| formula | symmetry | system | experiment | functional | result |
|---|---|---|---|---|---|
| Al1 P2 Y1 | P3m1, #156 | - | - | GGA-PBEsol | V/N 25 Å³ per atom |
| Ag1 Au3 Cu2 | P4/mmm, #123 | - | - | SG4 | V/N 15 Å³ per atom |
| ZrHfNbN3 | P3m1 | -1.5% biaxial strain in the (0001) plane | - | r²SCAN | N(E) within ~0.2 eV of EF 0.333 states/eV per atom; energy relative to the unstrained structure 7.705 meV per atom; mean in-plane stress (negative in compression) -7.249 GPa |
| ordered W0.5Mo0.5S2 | P-6m2, #187 | uniaxial [11-20] strain of -1% | unstrained W0.5Mo0.5S2 (alloy, P63/mmc): band gap = 1.4 eV (photoluminescence at ambient conditions) | revPBE0 | calculated Eg 2.1 eV |